Na2CsSbSe4 (#121), +1.6% uniaxial strain parallel to [100] | DFT-PBEsol | electron effective mass: 0.72 m_e
rutile MgF2 (P42/mnm), +3% biaxial strain in the (110) plane, other dimensions held | GW (G0W0@PBEsol) | computed band gap: 10.98 eV [expt.: unstrained MgF2 (P42/mnm): band gap = 12.4 eV (reflectance)]
NiV (#38) | DFT-PBEsol | density of states within about 0.2 eV of the Fermi level: 1.434 states/eV per atom | energy relative to the CsCl type structure: -152.8 meV/atom
YCuCoP2 (I-4m2) | DFT (LDA) | density of states within about 0.2 eV of the Fermi level: 0.311 states/eV per atom
Hf4ScGaN2 (P-6m2) | DFT-PBEsol | volume: 16.1 Å³/atom
Al8Nb (#139) | PET-OMat-S (machine-learned potential) | volume: 16.5 Å³/atom
U3O8 (Cmcm) | HSE12s (remark: doubtful: it includes the strain energy of another functional's geometry) | energy relative to the Cmmm structure: -18.27 meV/atom
CoRh2Si (#139) | DFT-HSE06 | density of states within about 0.2 eV of the Fermi level: 0.244 states/eV per atom | spin polarisation near the Fermi level: 9.78 % | largest spin moment on one atom: 2.200 μB
NiNb2 (#65), chemically ordered, Cmmm | RPA@r2SCAN | energy relative to the Fmmm order: 87.19 meV/atom
Mn2B (dimanganese boride) (#140), uniaxial ε_[100] = +3%, ε_⊥ = 0 | DFT (LDA) | density of states within about 0.2 eV of the Fermi level: 0.838 states/eV per atom
CoMn2Ge (#216), pressurized to 12 GPa | DFT (LDA) | magnetic moment: 0.74 μB/atom [expt.: CoMn2Ge (F-43m) at ambient pressure: saturation moment per atom = 0.7475 μB (polycrystal, 5 K, SQUID)]
GaPt (#221), using the PtAl cell parameters | DFT-r2SCAN | mean distance to the nearest neighbour: 2.655 Å | mean distance from the Ga site to its 8 nearest neighbours: 2.655 Å